intermetallic Co₃Pt₂Ni₃ (space group P4̄m2) / PBEsol / lattice parameter a 3.611 angstrom / lattice constant c 7.166 angstrom / calculated density 13.20 g/cm³ / avg. NN distance r_NN 2.539 angstrom / minimum distance from Co to its nearest neighbors 2.534 angstrom / longest Co bond length in the first coordination shell 2.554 angstrom
NiO (nickel oxide) (space group R3̄m) / PBEsol / lattice parameter a 2.926 angstrom / lattice constant c 7.091 angstrom / calculated density 7.079 g/cm³ / avg. NN distance r_NN 2.062 angstrom / minimum distance from Ni to its nearest neighbors 2.062 angstrom / longest Ni bond length in the first coordination shell 2.062 angstrom; vs experiment: a = 4.18 Å (NaCl type, rhombohedrally distorted), density 6.79 g/cm³ (trigonal, 296 K, X-ray density)
ordered In₀.₅Ga₀.₅Se₀.₅Te₀.₅ (space group R3m), +2.4% biaxial strain parallel to (0001) / PBE+D3(BJ) / lattice parameter a 4.157 angstrom / lattice constant c 24.41 angstrom / calculated density 5.333 g/cm³ / avg. NN distance r_NN 2.663 angstrom / minimum distance from Ga to its nearest neighbors 2.628 angstrom / longest Ga bond length in the first coordination shell 2.704 angstrom
Tb₄IrNi₆Ge₆ (terbium iridium nickel germanide) (space group Im3̄m) / PBE / lattice parameter a 8.212 angstrom
ordered Zn₀.₅Cd₀.₅Ni₂O₄ (space group F4̄3m), FM ordering / PBEsol / lattice parameter a 8.310 angstrom / calculated density 6.256 g/cm³ / avg. NN distance r_NN 1.954 angstrom
Cu3V2FeO6 (space group C2/m) / PBE+U / lattice parameter a 11.66 angstrom / lattice constant b 3.077 angstrom / lattice constant c 9.115 angstrom / cell angle beta (conventional cell) 119.1 deg
gamma-CuTi (space group P4/nmm), +0.75% biaxial strain parallel to (001) / PBEsol / lattice parameter a 3.105 angstrom / lattice constant c 5.794 angstrom / calculated density 6.625 g/cm³ / avg. NN distance r_NN 2.577 angstrom / minimum distance from Ti to its nearest neighbors 2.613 angstrom / out-of-plane strain ε_⊥ for the (001) orientation -0.839 %; vs experiment: unstrained CuTi (amorphous): density 6.25 g/cm³; unstrained CuTi (γ, B11, P4/nmm): a = 3.12, c = 5.9 Å
CuInSSe (space group I2₁2₁2₁), -4.5% biaxial strain parallel to (001) / LDA / lattice parameter a 5.309 angstrom / lattice constant b 5.324 angstrom / lattice constant c 11.90 angstrom / calculated density 5.714 g/cm³ / avg. NN distance r_NN 2.321 angstrom / minimum distance from Se to its nearest neighbors 2.377 angstrom
phi-AgIn₂ (space group I4/mcm) / PBEsol / lattice parameter a 6.809 angstrom / lattice constant c 5.588 angstrom / calculated density 8.654 g/cm³ / avg. NN distance r_NN 2.885 angstrom / minimum distance from In to its nearest neighbors 2.931 angstrom / longest In bond length in the first coordination shell 3.643 angstrom; vs experiment: a = 6.883, c = 5.615 Å (CuAl2 type)
HfS₂Se₂V, 2D slab, uniaxial ε = +2% along the shortest lattice translation / PBEsol / lattice parameter a 3.526 angstrom / lattice constant b 5.979 angstrom / avg. NN distance r_NN 2.452 angstrom / vertical distance between the top and bottom atoms 3.074 angstrom / minimum distance from Hf to its nearest neighbors 2.484 angstrom / longest Hf bond length in the first coordination shell 2.664 angstrom
NiAgCu2 (space group R3m), +2% uniaxial strain along [0001] / PBE / lattice parameter a 2.661 angstrom / lattice constant c 26.16 angstrom / calculated density 9.115 g/cm³ / avg. NN distance r_NN 2.571 angstrom / minimum distance from Ag to its nearest neighbors 2.661 angstrom / longest Ag bond length in the first coordination shell 2.815 angstrom
Zr2Ti3N5 (space group R-3m), -1% uniaxial strain along [1-100] / PBE / lattice parameter a 3.092 angstrom / lattice constant c 38.10 angstrom / calculated density 6.220 g/cm³ / avg. NN distance r_NN 2.167 angstrom / minimum distance from Zr to its nearest neighbors 2.255 angstrom / longest Zr bond length in the first coordination shell 2.263 angstrom
Mn2Fe2CoNi3 (space group P4mm), at 20 GPa / PBEsol / lattice parameter a 2.362 angstrom / lattice constant c 13.91 angstrom / calculated density 9.773 g/cm³ / avg. NN distance r_NN 2.358 angstrom / minimum distance from Ni to its nearest neighbors 2.362 angstrom / longest Ni bond length in the first coordination shell 2.436 angstrom
ordered MgGe₀.₅Si₀.₅N₂ (space group Pc), -1.5% uniaxial strain parallel to [010] / PBE / lattice parameter a 5.133 angstrom / lattice constant b 5.347 angstrom / lattice constant c 8.364 angstrom / calculated density 3.756 g/cm³ / avg. NN distance r_NN 1.851 angstrom / minimum distance from Mg to its nearest neighbors 2.074 angstrom
HgMnTe₂ (mercury manganese telluride) (space group P4̄m2), -1.5% biaxial strain parallel to (001) / PBE / lattice parameter a 4.501 angstrom / lattice constant c 6.547 angstrom / calculated density 6.393 g/cm³ / avg. NN distance r_NN 2.744 angstrom / minimum distance from Te to its nearest neighbors 2.703 angstrom / longest Te bond length in the first coordination shell 2.868 angstrom
Al₃As₄Ga₃P₂ (space group P3m1) / PBEsol / lattice parameter a 3.948 angstrom / lattice constant c 19.50 angstrom / calculated density 4.113 g/cm³ / avg. NN distance r_NN 2.406 angstrom / minimum distance from Ga to its nearest neighbors 2.369 angstrom / longest Ga bond length in the first coordination shell 2.454 angstrom
TaWSe2Te2 (space group P3m1), +0.75% biaxial strain in the (0001) plane / PBE+D3(BJ) / lattice parameter a 3.453 angstrom / lattice constant c 26.41 angstrom / calculated density 9.475 g/cm³ / avg. NN distance r_NN 2.650 angstrom / minimum distance from W to its nearest neighbors 2.559 angstrom / longest W bond length in the first coordination shell 2.723 angstrom
L12 Fe₃Ni / PBE / lattice parameter a 3.594 angstrom / calculated density 8.089 g/cm³ / avg. NN distance r_NN 2.542 angstrom
BGaP₂ (space group P4̄m2), -1% biaxial strain parallel to (001) / PBEsol / lattice parameter a 3.438 angstrom / lattice constant c 5.165 angstrom / calculated density 3.876 g/cm³ / avg. NN distance r_NN 2.093 angstrom / minimum distance from B to its nearest neighbors 2.028 angstrom / longest B bond length in the first coordination shell 2.028 angstrom
Ta3Nb2VN6 (space group P-6), -1% uniaxial strain along [0001] / PBE / lattice parameter a 5.204 angstrom / lattice constant c 5.702 angstrom / calculated density 10.72 g/cm³ / avg. NN distance r_NN 2.075 angstrom / minimum distance from N to its nearest neighbors 2.039 angstrom / longest N bond length in the first coordination shell 2.169 angstrom
intermetallic CaZrRh₂In₁₀ (space group Pmmm), -1.2% uniaxial strain parallel to [001] / PBE / lattice parameter a 4.662 angstrom / lattice constant b 7.461 angstrom / lattice constant c 9.214 angstrom / calculated density 7.696 g/cm³ / avg. NN distance r_NN 2.880 angstrom / minimum distance from Rh to its nearest neighbors 2.742 angstrom
RuCo₂NiSi₈ (ruthenium cobalt nickel silicide) (space group P2/m), -2.4% biaxial strain parallel to (100) / PBE / lattice parameter a 6.864 angstrom / lattice constant b 3.740 angstrom / lattice constant c 6.554 angstrom / calculated density 5.240 g/cm³ / avg. NN distance r_NN 2.316 angstrom / minimum distance from Co to its nearest neighbors 2.277 angstrom
ordered Sn₀.₇₅Si₀.₂₅O₂ (space group Cmmm), under 15 GPa / PBE / lattice parameter a 6.427 angstrom / lattice constant b 6.435 angstrom / lattice constant c 6.134 angstrom / calculated density 6.704 g/cm³ / avg. NN distance r_NN 1.887 angstrom / minimum distance from Sn to its nearest neighbors 1.977 angstrom
Sr2ZrSnS6 (space group P-3m1), at 4.5 GPa / PBEsol / lattice parameter a 6.546 angstrom / lattice constant c 5.867 angstrom / calculated density 4.405 g/cm³ / avg. NN distance r_NN 2.636 angstrom
ordered MgGa₀.₅Al₁.₅O₄ (space group C2/m), -0.8% biaxial strain parallel to (100) / PBE / lattice parameter a 10.03 angstrom / lattice constant b 5.711 angstrom / lattice constant c 5.795 angstrom / calculated density 3.994 g/cm³ / avg. NN distance r_NN 1.862 angstrom / minimum distance from Ga to its nearest neighbors 1.974 angstrom
CuCr4FeS8 (space group F-43m) / PBEsol / lattice parameter a 9.697 angstrom / calculated density 4.253 g/cm³ / avg. NN distance r_NN 2.257 angstrom; vs experiment: a = 9.901 Å (spinel, powder, ordered tetrahedral cations)
C₃NTa₂W₂ (space group Fmm2), -3% biaxial strain parallel to (001) / PBE / lattice parameter a 5.563 angstrom / lattice constant b 5.748 angstrom / lattice constant c 10.47 angstrom / calculated density 15.47 g/cm³ / avg. NN distance r_NN 2.176 angstrom / minimum distance from N to its nearest neighbors 2.188 angstrom
Fe6SnGe2Si3 (space group P3m1), +3.6% uniaxial strain along [0001] / PBEsol / lattice parameter a 4.949 angstrom / lattice constant c 7.828 angstrom / calculated density 6.834 g/cm³ / avg. NN distance r_NN 2.416 angstrom / minimum distance from Fe to its nearest neighbors 2.391 angstrom / longest Fe bond length in the first coordination shell 2.491 angstrom
Ge₃N₈Si₂Zr (space group C2), +1.5% biaxial strain parallel to (001) / PBEsol / lattice parameter a 9.810 angstrom / lattice constant b 6.787 angstrom / lattice constant c 6.628 angstrom / calculated density 4.945 g/cm³ / avg. NN distance r_NN 1.791 angstrom / minimum distance from Zr to its nearest neighbors 2.024 angstrom
pyrargyrite Ag3SbS3 (space group R3c), +2.4% biaxial strain in the (0001) plane / LDA / lattice parameter a 10.69 angstrom / lattice constant c 8.697 angstrom / calculated density 6.268 g/cm³ / avg. NN distance r_NN 2.411 angstrom / minimum distance from Ag to its nearest neighbors 2.396 angstrom / longest Ag bond length in the first coordination shell 2.617 angstrom; vs experiment: unstrained Ag3SbS3 (R3c): a = 11.047, c = 8.719 Å, density 5.85 g/cm³
ordered Ta₀.₂₅Nb₀.₇₅As₀.₅P₀.₅ (space group Cm), +2.25% biaxial strain parallel to (010) / PBEsol / lattice parameter a 12.20 angstrom / lattice constant b 3.311 angstrom / lattice constant c 6.907 angstrom / calculated density 8.333 g/cm³ / avg. NN distance r_NN 2.562 angstrom / minimum distance from Nb to its nearest neighbors 2.539 angstrom
ordered In₀.₅Ga₀.₂₅Al₀.₂₅As (space group Pmm2) / PBEsol / lattice parameter a 4.153 angstrom / lattice constant b 4.158 angstrom / lattice constant c 11.77 angstrom / calculated density 5.116 g/cm³ / avg. NN distance r_NN 2.527 angstrom / minimum distance from Ga to its nearest neighbors 2.480 angstrom